DFT results

1. GaPO4 (I-4): DFT (PBEsol) average volume per atom 15.1 Å^3/atom; vs measured: GaPO4 (P3121): volume 12.74 Å³/atom (293 K, diffraction)
2. Si3P4 (P31c): DFT (PBEsol) average volume per atom 19.9 Å^3/atom
3. calcium niobium oxide CaNb2O6 (C2/m), under biaxial strain of -0.5% in the (001) plane: DFT (PBEsol) average volume per atom 13.6 Å^3/atom; vs measured: unstrained CaNb2O6 (Pbcn): volume 12.41 Å³/atom (diffraction)
4. ordered Ge0.5Si2.5N4 (F-43m), at p = 6 GPa: DFT (r2SCAN) average volume per atom 8.3 Å^3/atom
5. magnesium europium arsenide Mg2EuAs2 (P-3m1): DFT (PBEsol) average volume per atom 23.4 Å^3/atom
6. magnesium aluminum tin oxide MgAl2SnO6 (R3): DFT-LDA average volume per atom 9.5 Å^3/atom
7. niobium molybdenum sulfide NbMoS4 (Pm): r2SCAN+D3(BJ) average volume per atom 18.5 Å^3/atom
8. epsilon-TiO, under biaxial strain of +3% in the (0001) plane: PET-OMat-S (machine-learned potential) average volume per atom 10.9 Å^3/atom; vs measured: unstrained TiO (Fm-3m): volume 9.11 Å³/atom (diffraction)
9. RaTe3 (P-421m): DFT (r2SCAN) average volume per atom 38.1 Å^3/atom
10. ordered TiGa0.5Al1.5 (Cmmm): DFT (PBEsol) average volume per atom 15.4 Å^3/atom
11. ScSF (P4/nmm): hybrid DFT (HSE06) average volume per atom 13.7 Å^3/atom
12. Sr4Ir4AlSnSi2 (I4mm): mBEEF average volume per atom 24.6 Å^3/atom
13. intermetallic MoRu3Co2 (P-6m2): DFT (PBEsol) average volume per atom 12.8 Å^3/atom
14. BaBiBS4 (C2/m): SevenNet-0 (machine-learned potential) average volume per atom 25.8 Å^3/atom; vs measured: volume 24.76 Å³/atom (293 K, diffraction)
15. CuAu-ordered GaAlN2 (P-4m2): PET-OMat-S (machine-learned potential) average volume per atom 11.2 Å^3/atom
16. Ni2Ga2Al (P-3m1), +1% biaxial strain in the (0001) plane: DFT (r2SCAN) average volume per atom 13.7 Å^3/atom
17. titanium copper silicide TiCu2Si (P4/mmm): hybrid DFT (HSE06) (remark: doubtful: it relaxed to a cell whose proportions differ from the given one's by over 8%) average volume per atom 13.3 Å^3/atom
18. W2SiC (Imm2): hybrid DFT (HSE06) average volume per atom 12.6 Å^3/atom
19. SrCu2O2 (I41/amd), +1% uniaxial strain along [001]: rigid-ion Morse (force field) (remark: doubtful: it relaxed to a cell whose proportions differ from the given one's by over 8%) average volume per atom 13.7 Å^3/atom
20. ordered MnSb0.2As0.8 (Immm): DFT (PBEsol) average volume per atom 16.9 Å^3/atom
21. intermetallic NbNiCd (F-43m): TM average volume per atom 17.4 Å^3/atom
22. thallium lead gallium hydride TlPbGaH6 (P3m1): MS2 average volume per atom 13.5 Å^3/atom
23. NO2 (Im-3), at p = 1 GPa: PET-MAD-S 1.6+D3(BJ) (machine-learned potential) average volume per atom 11.9 Å^3/atom; vs measured: NO2 (Im-3) at ambient pressure: volume 12.94 Å³/atom (100 K, diffraction)
24. In3GaS4Te2 (Cm): HISS average volume per atom 29.5 Å^3/atom